First-principles data

- AlSb (R-3m), P = 8 GPa: rSCAN calculated band gap Eg 0.0 eV [observed: AlSb (phase not stated) at ambient pressure: band gap = 1.6 eV (indirect, conduction minimum at X)]
- CoPd (P3m1), +2.4% axial strain in the [0001] direction: DFT-PBEsol magnetization M 1.1 μB per atom [observed: unstrained CoPd (Fm-3m): saturation moment per atom = 1.16 μB (extrapolated to 0 K and infinite field, magnetic induction)]
- Pt3PdZn4 (Pmm2): SevenNet-l3i5 (machine-learned potential) atomic volume 15 Å³ per atom
- stannite-type Cu2CdSnTe4, P = 1 GPa: DFT-PBEsol cell length a 6.162 angstrom, lattice parameter c 12.20 angstrom, mass per unit volume 6.227 g/cm³, mean nearest-neighbor separation 2.602 angstrom, shortest Te nearest-neighbour distance 2.538 angstrom, distance from tellurium to the furthest atom in its first coordination sphere 2.796 angstrom [observed: Cu2CdSnTe4 (stannite, I-42m) at ambient pressure: a = 6.198, c = 12.256 Å (300 K), density = 6.127 g/cm³ (300 K, X-ray)]
- YAlN2 (P3m1): DFT-PBEsol shear modulus (VRH average) 40.59 GPa, aggregate Young's modulus Y (VRH) 111.0 GPa, single-crystal elastic constant C11 205.2 GPa, single-crystal elastic constant C12 90.45 GPa, single-crystal elastic constant C13 117.1 GPa
- Ru2Co2PtAl5 (P4mm), -2.4% uniaxial strain along [001]: DFT-PBE average Poisson strain 0.752 %
- HfPtSiP (P4/nmm): MACE-MPA-0 (machine-learned potential) (remark: without LO-TO splitting) highest phonon wavenumber at q = 0 (without LO–TO splitting) 246 cm^-1
- monoclinic CaC2-II: WC calculated band gap Eg 1.8 eV
- HfTiO4 (Pmmm), +0.75% axial strain in the [010] direction: DFT-PBE atomic volume 12 Å³ per atom
- MnFe2Pd3 (P2/m): DFT (r2SCAN) (remark: doubtful: it includes the strain energy of another functional's geometry) enthalpy of formation -0.2 eV atom⁻¹
- SrPbSe2 (R-3m): DFT-PBEsol CBM effective mass 0.20 m0
- ScGa4Al3N8 (Pm), -2% axial strain in the [100] direction: DFT (r2SCAN) reciprocal of the direction-averaged inverse hole effective mass 0.735 m0, E_strain 3.999 meV/atom, tension-positive uniaxial stress -5.433 GPa
- CoAu2Cu (C2/m): DFT (LDA) N(E) within ~0.2 eV of EF 1.089 states/eV per atom, mean magnitude of the group velocity on the Fermi surface 2.589 10⁵ m/s, spin polarisation near the Fermi level -71.89 %, highest spin magnetic moment among all atomic sites 1.617 μB
- NiAs-type SnCu (P63/mmc): r²SCAN+SOC atomic volume 19 Å³ per atom [observed: volume = 19.33 Å³/atom (diffraction)]
- WVS2Te2 (P3m1): rVV10 (remark: doubtful: it includes the strain energy of another functional's geometry) enthalpy of formation -0.4 eV atom⁻¹
- ZnS (P63/mmc): DFT-PBE calculated band gap Eg 0.4 eV [observed: ZnS (phase not stated): band gap = 3.6 eV (bulk)]
- Cs3ScCl6 (Fm-3m), on the lattice of Rb3ScCl6: BLYP (remark: doubtful) CBM effective mass 2.20 m0
- Cs3BiSbBr9 (P3m1): PET-OMat-S (machine-learned potential) enthalpy of formation -1.4 eV atom⁻¹
- NiCuAl (I4mm), under biaxial strain of +1% in the (100) plane: LDA (VWN) N(E) within ~0.2 eV of EF 0.442 states/eV per atom, mean magnitude of the group velocity on the Fermi surface 6.514 10⁵ m/s
- dyscrasite (Ag3Sb) (Pmm2), -1.6% axial strain in the [100] direction: DFT (LDA) N(E) within ~0.2 eV of EF 0.268 states/eV per atom, mean magnitude of the group velocity on the Fermi surface 9.495 10⁵ m/s, E_strain 1.566 meV/atom, tension-positive uniaxial stress -1.421 GPa
- AgCu2Sb (F-43m), P = 2 GPa: DFT (r2SCAN) (remark: without LO-TO splitting) highest phonon wavenumber at q = 0 (without LO–TO splitting) 126 cm^-1
- SnSb2Se2Te2 (R-3m): DFT (LDA) min. optical phonon freq. at Γ (imag. as negative) 37.24 cm^-1
- Sc2InGaO6 (R3), -0.75% axial strain in the [11-20] direction: MACE-MPA-0 (machine-learned potential) E_strain 0.432 meV/atom, tension-positive uniaxial stress -1.515 GPa
- CoNi2CuAl4 (Pmmm): SCAN N(E) within ~0.2 eV of EF 0.456 states/eV per atom